Calculations on FeCo4Sn5 (space group P4/mmm, tetragonal) with PET-OMat-S (machine-learned potential) yield a Voigt–Reuss–Hill shear modulus of 21.22 GPa, a Hill-averaged Young's modulus of 59.99 GPa, a C11 of 152.3 GPa, a C12 of 100.4 GPa, a C13 of 96.06 GPa and a C33 of 153.4 GPa.
Calculations on Mg4CdSnS6 (space group P2/m, monoclinic) with BLYP yield an electron effective mass of 0.32 m₀.
Calculations on PbSnMgSe3 (space group I4mm, tetragonal) with DFT-HSE06 yield a calculated band-gap energy of 0.77 eV.
Calculations on ZrNb2VN4 (space group P2/m) (spins alternating (100) planes) with DFT-r2SCAN yield a volume per atom of 10.8 Å^3/atom.
Calculations on SrVSbO6 (space group P-1, triclinic) (P-1 site ordering, fraction of unlike pairs = 33%) with DFT-HSE06 yield a photon energy at which the absorption coefficient reaches 10 μm⁻¹ of 4.463 eV, a power reflection coefficient at 589 nm of 11.21 %, a refractive index n (λ = 589 nm) of 2.006, an optical constant k at λ = 589 nm of 0.000, a refractive index n (λ = 193 nm) of 2.002 and an optical constant k at λ = 193 nm of 0.726.
Experiment gives Mg2GeO4 (Pnma) a bulk modulus of 120 GPa (Brillouin spectroscopy). With rigid-ion Morse (force field), we obtain for Mg2GeO4 (space group C2/m, monoclinic) a B0 of 144 GPa.
With r2SCAN+D3(BJ), we obtain for Mo3Pt5 (space group Cmmm, orthorhombic) a volume per atom of 15.0 Å^3/atom.
Calculations on LuInCl6 (space group C2/m) with rev-vdW-DF2 yield a formation energy per atom of -1.82 eV per atom.
With TM, we obtain for MnNi5Fe2 (space group I4/mmm, tetragonal) a net magnetization of 1.49 Bohr magnetons per atom.
Measurements on UCo2 (Fd-3m) find a volume of 14.16 Å³/atom (diffraction). Calculations on UCo2 (space group Fd-3m, cubic) with SevenNet-l3i5 (machine-learned potential) yield a volume per atom of 13.8 Å^3/atom.
Experiment gives SrRuO3 (phase not stated) a band gap of 0 eV (metallic, no gap). Calculations on SrRuO3 (space group P63mc) with DFT-HSE06 yield a calculated band-gap energy of 0.00 eV.
With SCAN+rVV10, we obtain for C16H10HgN4S4 (space group C2, monoclinic) (remark: doubtful: it includes the strain energy of another functional's geometry) a formation energy per atom of 0.02 eV per atom.
Experiment gives unstrained HoSe (Fm-3m) a volume of 22.74 Å³/atom (diffraction). With DFT-r2SCAN, we obtain for HoSe (space group I4/mmm, tetragonal) (under uniaxial strain of +2% in the [100] direction) a volume per atom of 24.8 Å^3/atom.
Calculations on PtNi2Ge (space group I-4m2, tetragonal) with DFT-PBEsol yield a volume per atom of 12.4 Å^3/atom.
With DFT-PBEsol, we obtain for Ni2Cu3 (space group Immm) a length of lattice vector a of 2.478 angstrom, a b lattice parameter of 3.529 angstrom, a cell length c of 12.43 angstrom, a calculated density of 9.411 g/cm³, an average nearest-neighbor distance of 2.448 angstrom and a shortest Ni–X distance (X in the first shell) of 2.441 angstrom.
With B1WC, we obtain for RaAs2O6 (space group P-31m, trigonal) a calculated band-gap energy of 4.99 eV.